Simulation summary

PbCl₄ (lead chloride) (space group I4̄2m) by vdW-DF-cx -> computed band gap 1.65 eV
RbHg₂InSe₄ (rubidium mercury indium selenide) (space group I222) by DFT (LDA) -> V/N 29.1 A^3/atom
Ag2IrCuAl2 (space group F222) by PET-OMAD-S (machine-learned potential) (remark: without LO-TO splitting) -> ω_max(Γ) 365 cm-1
Ti2GeN (space group P63/mmc) by DFT-PBEsol -> bulk modulus K 181 GPa
Br₄ClILa₂ (space group Amm2) by DFT (r2SCAN) -> V/N 33.8 A^3/atom
BrPZn₂ (space group I4̄2d), -1.5% uniaxial strain along [001], other dimensions held by hybrid DFT (HSE06) -> computed band gap 2.88 eV
ordered Sr₀.₅Ca₀.₅O (space group I4₁/amd), +3% uniaxial strain along [110], other dimensions held by DFT-PBEsol (remark: without LO-TO splitting) -> ω_max(Γ) 347 cm-1
Fr₂I₅NbSe (space group I4mm) by DFT (r2SCAN) -> mass per unit volume 5.226 g cm⁻³, average nearest-neighbour interatomic distance 3.020 angstrom, a-axis lattice constant 8.183 angstrom, c-axis lattice parameter 11.88 angstrom, average nearest-neighbor distance for iodine atoms 2.872 angstrom
α-CF₄ (space group C2/c), at 4 GPa by PET-OMAD-S+D3(BJ) (machine-learned potential) -> V/N 10.4 A^3/atom [experiment: CF4 (C2/c) at ambient pressure: volume 13.32 Å³/atom (diffraction)]
SrAg2Al3 (space group P6/mmm) by HISS -> lowest zone-centre optic mode frequency (negative when imaginary) 98.27 cm-1
ZnBr₃ (zinc bromide) (space group C2), on the lattice of CdBr3 by PET-OMAD-S (machine-learned potential) -> lowest zone-centre optic mode frequency (negative when imaginary) 24.97 cm-1
Ba₄PbSe₄Te (space group I4/m), on the lattice of Sr4PbTeSe4 by DFT (r2SCAN) (remark: without LO-TO splitting) -> ω_max(Γ) 164 cm-1
Sc₂SrSnO₆ (scandium strontium tin oxide) (space group R3) by DFT (LDA) (remark: doubtful) -> directional harmonic mean hole mass ⟨1/m_h*⟩⁻¹ 2.409 mₑ
Ga₂In₂PSb₃ (space group P3m1), +0.8% uniaxial strain along [0001] by DFT-PBEsol (remark: without LO-TO splitting) -> ω_max(Γ) 301 cm-1
MnCdZnO3 (space group P-3m1), on the lattice of MgCdZnO3 by DFT (r2SCAN) -> magnetic moment 0.83 Bohr magnetons per atom
BeZn₂Se₃ (beryllium zinc selenide) (space group P3m1) by DFT-PBEsol -> lowest zone-centre optic mode frequency (negative when imaginary) 49.89 cm-1, average lattice thermal conductivity at 300 K 16.83 W/m-K, phonon thermal conductivity κ_ph in the plane normal to c at 300 K 17.88 W/m-K, lattice thermal conductivity κ_L along c at 300 K 14.73 W/m-K, lattice thermal conductivity (κ_xx + κ_yy + κ_zz)/3 at 300 K with one isotope per element 17.85 W/m-K
BeCdP₄Si₂ (space group I4̄) by DFT (r2SCAN) -> elastic stiffness constant C13 65.82 GPa, elastic stiffness constant C33 145.2 GPa, elastic stiffness constant C44 71.50 GPa, Poisson's ratio (Hill) 0.243, v_L (polycrystal) 7.072 km/s, speed of sound (shear waves, polycrystal) 4.121 km/s
HfZrNbTe₆ (hafnium zirconium niobium telluride) (space group P3m1) by rVV10 (remark: without LO-TO splitting) -> ω_max(Γ) 222 cm-1
layered LiNbO₂, -3% uniaxial strain along [11-20], other dimensions held by DFT (r2SCAN) -> average nearest-neighbour interatomic distance 2.081 angstrom, shortest Nb nearest-neighbour distance 2.114 angstrom, maximum first-shell Nb–neighbour separation r_max 2.140 angstrom
Mg₂O₄Si (space group Cmc2₁), +2.4% biaxial strain in the (001) plane, other dimensions held by DFT-PBEsol (remark: without LO-TO splitting) -> ω_max(Γ) 854 cm-1 [experiment: unstrained Mg2O4Si (Fd-3m): highest zone-centre phonon 834 cm⁻¹ (Raman)]
Ba₂I₂MgSe₂ (space group I4/mmm), on the lattice of Ba2MgS2I2 by hybrid DFT (HSE06) -> computed smallest direct gap 3.011 eV
VWGe₄ (vanadium tungsten germanide) (space group C2/m) by N12 -> V/N 14.4 A^3/atom
BSiTa₂ (space group P6₃/mmc), on the lattice of Ta2GaB by DFT (LDA) -> DOS near E_F (about ±0.2 eV) 0.339 states/eV per atom
ZrCuIn (space group P63mc) by HSE12s -> V/N 19.1 A^3/atom